First-principles data

1. LiTaO3 (R-3c): SevenNet-0 (machine-learned potential) average volume per atom 11.0 Å3/atom [measured: LiTaO3 (R3c): volume = 10.57 Å³/atom (293 K, diffraction)]
2. HfZrTiS6 (R3): LDA calculated E_g (direct) 0.893 eV
3. Pb2SnSe3 (P-3m1), (11-20) surface, 6.4 Å film: revTPSS calculated band gap 0.00 eV [measured: Pb2SnSe3 (alloy, Fm-3m): band gap = 0.1 eV (film, doped, 2 K, infrared Landau-level magneto-spectroscopy)]
4. β-Sn3N4 (P63/m), (0001) surface, 8.6 Å film: r2SCAN ionisation energy 5.94 eV [measured: Sn3N4 (Fd-3m): ionisation energy = 5.9 eV (film)]
5. Au(001), t_film = 10.4 Å: r2SCAN workfunction 5.06 eV [measured: work function = 5.47 eV (fcc, single crystal, (001) face)]
6. Ga5As2Sb3 (R3m): MACE-MPA-0 (machine-learned potential) average volume per atom 27.4 Å3/atom
7. Zr2Sn2S7Se (Cm), neutral Se self-interstitial, 24-atom supercell: r2SCAN largest host-atom relaxation distance 1.679 angstrom
8. Si2CGe (Pmc21), P substituting for Ge, 12.5% P: vdW-DF-cx density of electronic states g(E) within roughly 0.4 eV on either side of the Fermi level 0.128 states/eV per atom
9. ZrSnS2Se2 (Cm), sheet, 2 layers: PBE+D3(BJ) energy of cleavage 0.38 J/m^2
10. NbWO4 (P-421m): LAK (remark: doubtful: it includes the strain energy of another functional's geometry) E_form -2.42 eV per atom
11. HfZrTi2S8 (P2): SevenNet-l3i5 (machine-learned potential) E_form -1.29 eV per atom
12. L12 Zr3Al(111), t_film = 10.0 Å: LDA density of electronic states g(E) within roughly 0.2 eV on either side of the Fermi level 1.521 states/eV per atom
13. wurtzite AlP (P6_3mc): PET-MAD-S 1.6+D3(BJ) (machine-learned potential) average volume per atom 20.3 Å3/atom
14. HfTiSi2(010) (P2_1/m), t_film = 3.7 Å: revPBE density of electronic states g(E) within roughly 0.2 eV on either side of the Fermi level 0.705 states/eV per atom
15. In3PAsSb (Imm2), (100) surface, 4.4 Å film: PBE avg. NN distance r_NN 2.609 angstrom, extent of the slab's atomic coordinates along the surface normal 4.408 angstrom, minimum atomic pair distance r_min 2.507 angstrom
16. GeSb2Se2Te2(11-20) (R-3m), t_film = 8.5 Å: PBEsol density of electronic states g(E) within roughly 0.2 eV on either side of the Fermi level 0.319 states/eV per atom
17. PtNiGe2(100) (Pmn2_1), t_film = 3.6 Å: PBEsol surface energy 1.19 J/m^2
18. ReFe3(10-11) (P6_3/mmc), t_film = 8.8 Å: PBE (remark: doubtful) density of electronic states g(E) within roughly 0.2 eV on either side of the Fermi level 1.188 states/eV per atom
19. MgZnTe2(11-20) (P3m1), t_film = 4.4 Å: PBE+D3 E_vac − E_CBM 2.70 eV
20. ScIn3Te4 (I-42m): MACE-MPA-0 (machine-learned potential) (remark: without LO-TO splitting) highest phonon wavenumber at q = 0 (without LO–TO splitting) 219 cm⁻¹
21. NaYF4, thin film exposing the (11-20) face, film thickness ~8 Å, {110}-oriented with respect to the parent cubic axes: LDA ionisation energy 7.72 eV
22. ZnGeN2 (R-3m), neutral Ge vacancy, 28-atom cell: r2SCAN calculated widest DOS gap near the Fermi level E_F 1.489 eV, calculated ε(lowest unoccupied) − ε(highest occupied) 0.000 eV [measured: undoped ZnGeN2 (Pna21): band gap = 3.2 eV]
23. Sn2PbCdZnSe5 (Cm): PET-OMat-S (machine-learned potential) (remark: doubtful: the cell and its end members may not have kept one structure) ΔH_mix relative to Pb3CdZnSe5 (Cm) and Sn3CdZnSe5 (Cm) -0.242 meV/atom
24. MoPt (Pmma), (001) surface, 9.8 Å film: r²SCAN+rVV10 workfunction 5.24 eV